Task: estimate the SCAN result for AuNi2Si [I4/mcm].
Answer: calculated Eg 0.00 eV

Task: estimate the HSE06 result for β-HgS [F-43m, #216].
Answer: calculated Eg 0.36 eV
In experiments on HgS (F-43m), the optical gap is 0.54 eV (film, absorption edge from transmission and reflection).

Q: What does LDA give for V7Cr [I4/mmm, #139]?
A: The calculated Eg is 0.00 eV.

Q: What does r2SCAN give for In5GaAl2O12 [P1, #1] (biaxially strained by +3% in the (100) plane, cell otherwise fixed)?
A: The calculated Eg is 1.99 eV.

Task: estimate the WC result for Ca2SeF2 [I4/mmm, #139].
Answer: calculated Eg 2.67 eV

Task: estimate the HSEsol result for Pb4SnTe5 [R-3m, #166].
Answer: calculated Eg 0.92 eV
Experimentally, Pb0.8Sn0.2Te (alloy, Fm-3m) has a band gap of 0.21 eV (300 K, p-type, near-surface region, from extrapolation of capacitance curve, electrolyte capacitance-voltage).

Task: estimate the PBEsol result for chalcopyrite CuGaSe2 [I-42d, #122] (P = 1 GPa).
Answer: calculated Eg 0.18 eV
When CuGaSe2 (I-42d) at ambient pressure is measured, the band gap is 1.6 eV.

Q: What does HSE06 give for Y3As2 [R-3m]?
A: The calculated Eg is 0.00 eV.

Q: What does DSH give for ZnGeO3 ilmenite ((0001) biaxial strain, ε = +1.2%)?
A: The calculated Eg is 5.48 eV.

Q: What does HSE06 give for Sr2ZnSi3 [Cm, #8] (keeping the Sr2ZnAl3 lattice)?
A: The calculated Eg is 0.00 eV.

Task: estimate the mBJ result for CaSbNO2 [Ima2, #46] (keeping the SrSbNO2 lattice).
Answer: calculated Eg 1.03 eV

Task: estimate the HSE06+D3(BJ) result for Ga4Al4TeSe7 [P3m1, #156] (+2% [11-20] uniaxial strain, lateral dimensions fixed).
Answer: calculated Eg 1.19 eV

Task: estimate the HSE06 result for ZrNb3C2N2 [P4/mmm, #123].
Answer: calculated Eg 0.00 eV

Task: estimate the DD-r²SCANH result for Al2O3 [P63/mmc] (at 12 GPa).
Answer: calculated Eg 8.54 eV
When Al2O3 (R-3c) at ambient pressure is measured, the band gap is 9.6 eV (XPS valence edge plus core-level electron energy loss onset).

Q: What does HSE06 give for Ba2OsBiO6 [R-3] (-0.75% uniaxial strain along [1-100]) (remark: not the ground state; doubtful: the cells may differ in a second way, such as a distortion that only some of them made, so their differences needn't come from the stated change)?
A: The calculated Eg is 2.17 eV.

Task: estimate the r2SCAN result for HfGaAl2 [P4/mmm, #123].
Answer: calculated Eg 0.00 eV

Task: estimate the SCAN result for chalcopyrite MgSiAs2 [I-42d, #122] (+5.4% shear, axes [001] and [100]).
Answer: calculated Eg 1.34 eV
Experiment gives unstrained MgSiAs2 (I-42d) an optical gap of 1.83 eV (at an unstated temperature).

Task: estimate the HSEsol result for Ba2AgSb [Fm-3m].
Answer: calculated Eg 0.46 eV

Q: What does HISS give for InGaPSb [P3m1]?
A: The calculated Eg is 0.94 eV.

Task: estimate the CAM-B3LYP result for AgIn2PSe2 [I-4m2, #119] ((001) biaxial strain, ε = +1%).
Answer: calculated Eg 3.34 eV

Q: What does HSE06 give for Cd2ZnS2Te [Imm2, #44]?
A: The calculated Eg is 1.41 eV.

Task: estimate the HSE06 result for MgLaPtAu [R3m].
Answer: calculated Eg 0.00 eV

Task: estimate the optB88-vdW result for Li2TlBiI4Br2 [P1, #1].
Answer: calculated Eg 2.46 eV

Task: estimate the HSE06 result for TaRhSn [F-43m] (+4.5% biaxial strain in the (001) plane, other dimensions held).
Answer: calculated Eg 1.32 eV